First-principles data

Formula  Symmetry  Case  Method  Remark  Result  observed
manganese bismuth telluride  No. 166  -  BEEF-vdW  -  formation energy from the elements -0.23 eV per atom  -
Ag2WO4  Pnn2  -  hybrid DFT (HSE06)  -  formation energy from the elements -1.26 eV per atom  Ag2WO4 (phase not stated): formation enthalpy = -221.2 kcal/mol (298 K)
Nb5Ga3  No. 140  -  LAK  -  formation energy from the elements -0.44 eV per atom  formation enthalpy = -212 kJ/mol (give or take 0.018, by direct synthesis calorimetry)
Li2WO3(TeO3)  No. 14  at the r²SCAN equilibrium geometry  G0W0@HSE06  -  computed bandgap energy 6.09 eV  -
perovskite YTiO3  Pnma  -  B3LYP  -  maximum Gamma-point phonon wavenumber with the LO-TO correction 683 cm-1  -
RbInS2  C2/c  -  DFT (LDA)  -  V/N 27.9 Å³ per atom  volume = 29.33 Å³/atom (diffraction)
GdPt2  Fd-3m  -  RPBE  in its own antiferromagnetic order  net magnetic moment μ 0.00 Bohr magnetons per atom  saturation moment per atom = 2.26 μB
monoclinic chromium(III) chloride  -  -  r2SCAN+U+rVV10  -  Cr spin magnetic moment m_s 2.74 μB  CrCl3 (R-3): ordered moment = 2.86 μB (single crystal, for Cr, 5.5 K, single-crystal neutron diffraction)
LiBaB9O15  R-3c  -  vdW-DF3-opt2  -  formation energy from the elements -2.66 eV per atom  -
Mn3B4  Immm  -  SCAN  -  V/N 8.1 Å³ per atom  volume = 8.24 Å³/atom (diffraction)
T′-phase neodymium cuprate  -  -  DFT (LDA)  the same as without the splitting, since it is a metal in LDA  maximum Gamma-point phonon wavenumber with the LO-TO correction 530 cm-1  -
hausmannite (trimanganese tetraoxide)  -  -  r2SCAN+rVV10  in its own antiferromagnetic order  net magnetic moment μ 0.00 Bohr magnetons per atom  saturation moment per atom = 0.267 μB (in a field of 10 kOe)